According to DFT-PBEsol, BrCsF in I4/mmm (-0.75% (001) biaxial strain) has a strain-induced change in total energy of 0.567 meV per atom and a ⟨σ_∥⟩ (tension positive) of -0.269 GPa.
According to vdW-DF-cx, Si3SnV4W4 in P-43m (lattice fixed to that of V4Co4SnSi3) has a density of states within about 0.4 eV of the Fermi energy of 0.913 states/eV per atom, a DOS spin polarization near E_F of 2.10 % and a highest spin moment of any atom of 0.774 Bohr magnetons.
According to DFT-PBE, face-centered cubic ruthenium metal has an elastic tensor component C44 of 242.2 GPa, a Voigt-Reuss-Hill Poisson ratio ν_VRH of 0.253, a speed of sound (longitudinal, polycrystalline) of 6.782 km s⁻¹, a polycrystalline shear wave velocity of 3.902 km s⁻¹ and a Debye temperature Θ_D from the average sound velocity of 537.1 K. When Ru (P63/mmc) is measured, the longitudinal speed of sound is 6.75 km/s (single crystal) and the Debye temperature is 600 K (0 K). When Ru (hcp, P63/mmc) is measured, the Poisson's ratio is 0.25 and the transverse speed of sound is 3740 m/s.
According to DFT-PBEsol, ReSSe in R3m has a density of states within about 0.2 eV of the Fermi energy of 0.744 states/eV per atom and a ⟨v_F⟩ of 3.285 10⁵ m/s.
According to DFT-PBEsol, a 2D slab of In6SSe2Te6 (lattice fixed to that of Sb6SSe2Te6) has a density of states within about 0.2 eV of the Fermi energy of 0.380 states/eV per atom.
According to DFT-PBEsol, niobium monosulfide (NbS) in F-43m has a cell volume per atom of 20.1 Å³ per atom. Experimentally, NbS (P-6m2) has a volume of 15.55 Å³/atom (diffraction).
According to DFT (LDA), a 2D slab of Se8VWZr2 (remark: not the ground state) has an electron work function of 5.29 eV.
At the HSE06@PBE level, Mo3Te8W in Pmm2 (+0.8% (010) biaxial strain) shows a calculated band gap of 1.08 eV.
At the DFT-PBE level, a 2D slab of Bi3SbSe6 (in-plane uniaxial ε = +2%, ⊥ shortest lattice translation) shows a VBM depth below vacuum of 5.52 eV.
According to SevenNet-l3i5 (machine-learned potential), BiO3Ru in R3c has a G_Hill of 39.67 GPa, a Young's modulus (Voigt–Reuss–Hill average) of 108.6 GPa, an elastic tensor component C11 of 235.4 GPa, an elastic tensor component C12 of 165.5 GPa, an elastic tensor component C13 of 112.9 GPa and an elastic tensor component C33 of 124.9 GPa.
According to HSE06@PBE, Rb3Ge3Br2ClI6 in Cm has a calculated lowest direct bandgap of 0.952 eV.
According to DFT-PBE, PMnO3 in P4mm (at 5 GPa) has a density of states within about 0.2 eV of the Fermi energy of 0.404 states/eV per atom, a DOS spin polarization near E_F of 6.46 % and a highest spin moment of any atom of 2.611 Bohr magnetons.